With HSE06, we obtain for ZnAl₂B₆ [No. 191] a bulk modulus of 195 GPa. With PBEsol, we obtain for MnWCo3 [Cc] a volume of 11.5 Å³/atom. With HSE06, we obtain for CoN [F-43m] (+2% biaxial strain in the (110) plane) a density of states within about 0.2 eV of the Fermi level of 0.558 states/eV per atom and a mean Fermi velocity of 6.315 10⁵ m/s. With LDA, we obtain for Cd₃Hg₃S₄Te₂ [No. 156] (remark: doubtful: it includes the strain energy of another functional's geometry) a formation energy of -0.33 eV/atom. Calculations on NbZr₂Ru₄Ge₂Si₂ [No. 71] with r²SCAN+D3(BJ) yield a formation energy of -0.71 eV/atom. Calculations on C₁₄H₁₄N₄O₄ [No. 2] (ε_biax = +1.5% in the (100) plane) with HSE06+D3 yield a volume of 9.6 Å³/atom. Experiment gives unstrained C14H14N4O4 (P-1) a volume of 9.93 Å³/atom (298 K, diffraction). Calculations on C₂H₅N₇O₄ [No. 14] (0.5 GPa) with r²SCAN+D3(BJ) yield a calculated band gap of 2.49 eV. Calculations on Pd4FeNi4 [I4/mmm] with HSE06 yield a net magnetic moment of 0.90 μB/atom. With SevenNet-l3i5 (machine-learned potential), we obtain for MoCoB2 [Pnma] a lowest optical phonon at the zone centre (negative if imaginary) of 83.18 cm⁻¹. Calculations on BeAs₂ [No. 15] (12 GPa) with PBEsol yield a volume of 16.6 Å³/atom. Calculations on AlFeNi₂C [No. 123] with r2SCAN yield a net magnetic moment of 0.32 μB/atom. Calculations on CdZnTe₂ [No. 115] with Stillinger-Weber (force field) yield a volume of 31.1 Å³/atom. Calculations on AgCuBi₂O₂Se₂ [No. 115] with HSE06 yield a volume of 18.2 Å³/atom. Calculations on Cd₄Hg₂S₅Se [No. 156] with PET-OMat-S (machine-learned potential) yield a bulk modulus of 50 GPa. With r²SCANh, we obtain for In2Ga3Al3P8 [P3m1] a calculated smallest direct gap of 1.975 eV. Calculations on C₁₇H₁₃F₃O₅S [No. 2] (2 GPa) with rVV10 yield a volume of 9.1 Å³/atom. Experiment gives C17H13F3O5S (P-1) at ambient pressure a volume of 10.85 Å³/atom (273 K, diffraction).